DFT results

Q: What does HSE06+D3 give for Ag2PbHgTe2Se2 (space group C2)?
A: The magnetic moment per atom is 0.0 μB per atom.

Q: What does DD-RSH-CAM with spin-orbit coupling give for cation-ordered wurtzite WZn3N4?
A: The computed electronic band gap is 4.2 eV.
Measurements on it find a band gap of 4.0 eV (powder, diffuse reflectance).

Task: estimate the r2SCAN meta-GGA result for monoclinic Ir2La5O12 (space group C2/m).
Answer: cell volume per atom 15 A^3/atom

Q: What does r2SCAN meta-GGA give for chlorine in an interstitial position in rock salt InP (remark: with one P atom pushed out of its site, sensitive to the k-mesh, with the framework broken)?
A: The interstitial chlorine binding energy is 2.26 eV.

Q: What does the study of adsorption in HSE06+D4 (starting from r2SCAN's structures) give for the (110) face of thortveitite-type In2Si2O7?
A: The ΔE_ads(OH) at the HSE06-D4 level is 2.093 eV.

Q: What does r2SCAN meta-GGA give for triclinic Nb5Ta4Ti2 (space group P-1)?
A: The density is 10.86 g/cm3, the E_hull (compound itself excluded from the hull) is 24 meV per atom, the cohesive energy is 6.65 eV atom⁻¹ and the DOS at EF is 1.36 per eV per atom.

Q: What does r2SCAN meta-GGA give for lithium in an interstitial position in hexagonal InGdO3?
A: The volume occupied by a single inserted Li atom is 7.3 Å3 and the difference in total cell magnetic moment (with minus without one interstitial Li atom) is 0.04 μB.

Task: estimate the r2SCAN+rVV10 result for orthorhombic LaSb2 (space group Cmce).
Answer: cell volume per atom 31 A^3/atom

Q: What does r2SCAN+rVV10 give for cubic Cd3Ti3O (space group Fd-3m)?
A: The ΔHf is -0.7 eV atom⁻¹.

Task: estimate the r2SCAN+rVV10 result for hexagonal Ga4GeC4 (space group P6_3mc).
Answer: magnetic moment per atom 0.0 μB per atom

Task: estimate the r2SCAN meta-GGA result for tetragonal Cu2Nb3 (space group I4/mmm).
Answer: density 8.61 g/cm3, E_hull (compound itself excluded from the hull) 48 meV per atom, cohesive energy 5.38 eV atom⁻¹ and DOS at EF 0.61 per eV per atom

Q: What does r2SCAN meta-GGA give for Hf15RuGe16 (space group Cm)?
A: The modulus of rigidity is 58 GPa and the Young's modulus of elasticity is 151 GPa.

Task: estimate the HSEsol result for triclinic SnZnCu2Se3S (space group P1).
Answer: magnetic moment per atom 0.0 μB per atom

Task: estimate the r2SCAN+rVV10 result for cubic Bi12Ir4Sr (space group Im-3).
Answer: cell volume per atom 27 A^3/atom

Q: What does r2SCAN+rVV10 give for orthorhombic TaSc4N5 (space group Immm)?
A: The bulk elastic modulus is 246 GPa.

Q: What does the study of doping limits (r2SCAN+rVV10, against HSE06's band edges) give for orthorhombic Zn3Rb2S4 (space group Ibam)?
A: The n-type Fermi-level pinning position below the conduction band edge is 0.84 eV and the E_pin(p-type) − E_VBM is 0.51 eV.